Computed values

PBE+D3(BJ) gives Rb₃Cl₂Br (space group P-6m2) a bulk modulus B_0 of 16 GPa. DFT (PBE) gives W₃MoSe₇Te (space group Cm) (+2.25% [001]/[010] shear strain) (remark: doubtful: the k-points may have missed a band edge, or a crossing of bands) an electron effective mass m* of 0.61 mₑ. DFT (PBEsol) predicts that InAlPAs (space group Pmm2) (uniaxial strain ∥ [001]: +1%) has a V/N of 24.1 A^3/atom. DFT (r2SCAN) gives Sr₂Pd₂In (space group C2/c) (uniaxial strain ∥ [001]: +1.6%) a lattice parameter along the a axis of 10.40 angstrom, a unit-cell parameter b of 6.022 angstrom, a lattice parameter c of 8.491 angstrom, a crystallographic density D_x of 6.472 g cm⁻³, an average nearest-neighbor distance ⟨d_NN⟩ of 2.941 angstrom and a shortest center-to-vertex distance in the Sr coordination polyhedron of 3.194 angstrom. Measurements on Sr2Pd2In (C2/c) find a = 10.487, b = 6.035, c = 8.306 Å (Crystal structure determination, on the paper's own axes). DFT (PBE) gives titanium orthosilicate (space group Cmmm) a lowest ω_opt(Γ) (< 0 if imaginary) of 25.88 1/cm. DFT (PBE) predicts that cubic ScPb2TaO6 (space group Fm-3m) has a ΔE_f of -2.35 eV atom⁻¹. RPBE gives In3PAs2 (space group Imm2) (remark: without LO-TO splitting) a highest Γ-point phonon frequency of 287 1/cm. optB88-vdW gives Ca₂LaNbO₆ (space group Fm-3m) (remark: doubtful) a hole eff. mass (directional harmonic avg.) of 0.758 mₑ. DFT (PBE) predicts that ZrTiTa₂Ir₄Si₄ (space group Pm) (-3% biaxial strain parallel to (001)) has a N(E) within ~0.4 eV of E_F of 0.505 states/eV per atom, an E(ε) − E(0) of 36.10 meV/atom and a ⟨σ_∥⟩ (tension positive) of -12.92 GPa. DFT (PBEsol) gives Na₂SnGeCl₆ (space group P4/mmm) (at a pressure of 8 GPa) a lattice parameter along the a axis of 4.968 angstrom, a lattice parameter c of 9.905 angstrom, a crystallographic density D_x of 3.057 g cm⁻³, an average nearest-neighbor distance ⟨d_NN⟩ of 2.614 angstrom and a Na-site bond length averaged over the 12 nearest neighbours of 3.520 angstrom. PW91 predicts that sodium niobate (space group R3m) (+1.5% biaxial strain parallel to (0001)) has a V/N of 12.9 A^3/atom. Measurements on unstrained NaNbO3 (Pbcm) find a volume of 11.88 Å³/atom (diffraction). LDA (VWN) predicts that Ni₅Ge₃ (space group C2/c) has a N(E) within ~0.4 eV of E_F of 0.527 states/eV per atom. SevenNet-l3i5 (machine-learned potential) predicts that ZrTaNb₂N₄ (space group Pmm2) (remark: without LO-TO splitting) has a highest Γ-point phonon frequency of 790 1/cm. DFT-LDA gives lonsdaleite (carbon) (-1% biaxial strain parallel to (0001)) a hole eff. mass (directional harmonic avg.) of 0.461 mₑ. In experiments on unstrained C (diamond, Fd-3m), the hole mass is 0.75 m_e (Hall effective mass). DFT (PBEsol) predicts that NaLiCo₂O₄ (space group Pmm2) has a lowest ω_opt(Γ) (< 0 if imaginary) of 83.36 1/cm. DFT (PBEsol) gives LaRu₃Si₂ (space group P6/mmm) (at the lattice parameters of ThRu₃Si₂) an average nearest-neighbor distance ⟨d_NN⟩ of 2.545 angstrom and a La-site bond length averaged over the 20 nearest neighbours of 3.312 angstrom.